DFT results

According to DFT-r2SCAN, Y6ScInN8 (C2/m) has a shortest Y–neighbor distance in the first coordination shell of 2.368 Å and a distance from yttrium to the furthest atom in its first coordination sphere of 2.445 Å. At the DFT (LDA) level, GeBi2Te4 (R-3m) shows a direction-averaged hole mass mh (harmonic mean) of 0.050 m0. At the DFT-PBEsol level, Li2Nb2O3Se3 (R3) shows an E_form of -1.52 eV atom⁻¹. According to DFT-r2SCAN, TiWNi4 (C2/m) has an electronic density of states near the Fermi level (within about 0.2 eV) of 0.582 states/eV per atom. According to DFT-PBEsol, Sr4GeBr4 (P-43m) (remark: without LO-TO splitting) has a maximum zone-center phonon frequency (no LO-TO splitting) of 155 1/cm. According to DFT-PBE, V4S7Se (R3m) has a volumetric mass density of 3.885 g/cm^3, a mean nearest-neighbour (NN) spacing of 2.336 Å, a cell parameter a of 6.835 Å, a lattice parameter c of 16.07 Å and an average of the 6 shortest interatomic distances from the V site of 2.389 Å. In experiments on GaP (F-43m), the shear modulus is 56.5 GPa and the Young's modulus is 140 GPa. According to DFT-PBEsol, wurtzite gallium(III) phosphide (P63mc) has an isotropic shear modulus μ (Hill approximation) of 49.44 GPa, an isotropic Young's modulus in the Voigt–Reuss–Hill (VRH) scheme of 124.7 GPa, an elastic stiffness constant C11 of 159.2 GPa, an elastic stiffness constant C12 of 57.76 GPa and an elastic stiffness constant C13 of 40.70 GPa. At the SevenNet-0 (machine-learned potential) level, In5Al3P8 (R3m) (R3m order with 25% unlike pairs) (remark: without LO-TO splitting) shows a maximum zone-center phonon frequency (no LO-TO splitting) of 413 1/cm. According to DFT-PBE, TiW (Cmmm) (-1% biaxial strain in the (001) plane) has a lowest zone-centre optic mode frequency (negative when imaginary) of 148.1 1/cm. According to r2SCAN+D3(BJ), Sb2PI (P3m1) (at 6 GPa) has a relative volume variation of -11.20 %. At the DFT-r2SCAN level, InGaAsBi (Pmm2) shows a computed bandgap of 0.00 eV. At the DFT (LDA) level, BaLaZr2O6 (Fm-3m) shows a volumetric mass density of 6.577 g/cm^3, a mean nearest-neighbour (NN) spacing of 2.232 Å, a cell parameter a of 8.243 Å and an average of the 6 shortest interatomic distances from the Zr site of 2.061 Å. At the GFN1-xTB (tight binding) level, niobium disulphide (NbS2) (P-3m1) shows a volume of 15.3 A^3/atom. According to DFT (LDA), a sheet of AlI3 has an EA of 3.89 eV. At the DFT-PBEsol level, a sheet of Fe2AsCl (+1.6% uniaxial strain along a shortest lattice vector) shows a mean nearest-neighbour (NN) spacing of 2.401 Å, a thickness d from the bottommost to the topmost atom of 3.415 Å, a shortest Fe–neighbor distance in the first coordination shell of 2.399 Å, a distance from iron to the furthest atom in its first coordination sphere of 2.414 Å and an in-plane lateral strain of -1.704 %. At the DFT-r2SCAN level, CaMn2Te3 (P-3m1) (remark: not the ground state) shows a magnetic moment per atom of 1.67 μB per atom. At the DFT-r2SCAN level, HfTa4C5 (Immm) (+0.5% uniaxial strain along [001]) shows an electronic density of states near the Fermi level (within about 0.2 eV) of 0.253 states/eV per atom, an energy difference ΔE with respect to the unstrained lattice of 0.459 meV per atom and a tension-positive uniaxial stress of 2.562 GPa. According to DFT (LDA), Sc2InAlO6 (R3) has an effective mass of electrons of 0.49 m0. At the DFT-PBEsol level, TiTaAl4 (Imma) (+2.4% biaxial strain in the (100) plane, other dimensions held) shows an electronic density of states near the Fermi level (within about 0.4 eV) of 0.502 states/eV per atom, an energy difference ΔE with respect to the unstrained lattice of 15.93 meV per atom and a mean in-plane stress σ∥ (positive = tensile) of 6.527 GPa. At the DFT-PBE level, PdNi6Al (P4/mmm) shows an electronic density of states near the Fermi level (within about 0.2 eV) of 1.257 states/eV per atom, a spin polarization ratio near the Fermi energy of -57.04 % and a maximum atom-resolved spin moment of 0.465 μ_B. Experimentally, ZrO2 (monoclinic, P21/c) has a highest zone-centre phonon of 753 cm⁻¹ (powder, Raman spectroscopy). According to SCAN, c-zirconium oxide (remark: doubtful; without LO-TO splitting) has a maximum zone-center phonon frequency (no LO-TO splitting) of 560 1/cm. According to PET-OMat-S+D3(BJ) (machine-learned potential), InGa3Se4 (P3m1) has an isotropic shear modulus μ (Hill approximation) of 18.15 GPa, an isotropic Young's modulus in the Voigt–Reuss–Hill (VRH) scheme of 45.40 GPa, an elastic stiffness constant C11 of 84.00 GPa, an elastic stiffness constant C12 of 24.18 GPa, an elastic stiffness constant C13 of 10.87 GPa and an elastic stiffness constant C33 of 38.18 GPa. At the MACE-MPA-0 (machine-learned potential) level, CdMnSe2 (R-3m) (+2.4% biaxial strain in the (0001) plane, other dimensions held) shows an energy difference ΔE with respect to the unstrained lattice of 11.10 meV per atom and a mean in-plane stress σ∥ (positive = tensile) of 3.198 GPa. At the DFT-PBE level, ScGaSnO5 (P2/m) shows an average of the 6 shortest interatomic distances from the Sc site of 2.134 Å. At the DFT (LDA) level, chalcopyrite silver indium diselenide (-1% biaxial strain in the (001) plane) shows an energy difference ΔE with respect to the unstrained lattice of 0.767 meV per atom and a mean in-plane stress σ∥ (positive = tensile) of -0.468 GPa. According to PET-OMat-S (machine-learned potential), L10 FePd (P4/mmm) (at 1.5 GPa) has a volume of 13.6 A^3/atom. According to rSCAN, magnesium metasilicate (MgSiO3) (R3c) has an effective mass of electrons of 0.44 m0. According to SevenNet-l3i5 (machine-learned potential), HCrO2 (Pm) (+2.4% uniaxial strain along [001]) (remark: doubtful) has an energy difference ΔE with respect to the unstrained lattice of 2.058 meV per atom and a tension-positive uniaxial stress of 3.133 GPa. At the DFT-PBE level, GeBiSbTe4 (C2/m) (+1% biaxial strain in the (001) plane) (remark: doubtful: the average over energy may be far from the value at the Fermi level itself, and can even change the other way) shows an electronic density of states near the Fermi level (within about 0.4 eV) of 0.436 states/eV per atom. According to GFN1-xTB (tight binding), W3MoS2Se6 (P3m1) (+0.8% biaxial strain in the (0001) plane) has a volume of 18.7 A^3/atom. According to HSE06@PBE, Ba2PCl (R-3m) (+1.6% uniaxial strain along [11-20], other dimensions held) has a computed minimum direct band gap of 1.853 eV. At the DFT-PBEsol level, BaPb2S3 (P-3m1) shows an E_form of -1.07 eV atom⁻¹.